Calculated properties

MoAl2 (P6/mmm, #191)
functional: PBEsol
density of states within about 0.2 eV of the Fermi level: 0.539 states/eV per atom
mean Fermi velocity: 3.988 10⁵ m/s
shear modulus (Hill average): 72.97 GPa
Young's modulus (Hill average): 190.5 GPa
elastic constant C11: 253.1 GPa
elastic constant C12: 134.0 GPa

marcasite-type FeSe2 (Pnnm), at 4 GPa
functional: PBEsol
volume: 15 Å³ per atom
experimental value: FeSe2 (Pnnm) at ambient pressure: volume = 16.48 Å³/atom (50 K, diffraction)

RuVN2 (P-6m2, #187)
functional: PBEsol
lowest optical phonon at the zone centre (negative if imaginary): -165.7 cm⁻¹

Sr2ZnN2 (I4/mmm, #139)
functional: r²SCAN
volume: 19 Å³ per atom
experimental value: volume = 19.24 Å³/atom (diffraction)

zinc-blende cadmium telluride (F-43m, #216)
functional: SCAN
volume: 34 Å³ per atom
experimental value: volume = 34.01 Å³/atom (diffraction)

indium(I) iodide (Cmcm, #63)
functional: r²SCAN
volume: 38 Å³ per atom
experimental value: volume = 37.20 Å³/atom (diffraction)

cubic gallium arsenide
functional: PBEsol
remark: doubtful
mean lattice thermal conductivity at 300 K with a single isotope of each element: 36.31 W/(m K)

cesium silver bismuth bromide (Fm-3m, #225)
functional: PBEsol
remark: without LO-TO splitting
top optical phonon: 175 cm⁻¹
experimental value: highest zone-centre phonon = 177.3 cm⁻¹ (single crystal, multi-wavelength Raman spectroscopy)

B2 IrAl
functional: AM05
volume: 13 Å³ per atom

cubic Ti3Sb
functional: PET-OMAD-S (machine-learned potential)
energy of formation: -0.4 eV per atom

Mg2Ag2BiSb (P-4m2)
functional: PET-OMAD-S (machine-learned potential)
transverse speed of sound in a polycrystal: 1.443 km/s
elastic Debye temperature: 169.5 K

magnesium telluride (Fm-3m, #225)
functional: PBEsol on HSE06 bands + spin-orbit coupling
electron mobility at 300 K (mean over directions): 223.5 cm²/(V s)
hole mobility at 300 K (mean over directions): 37.34 cm²/(V s)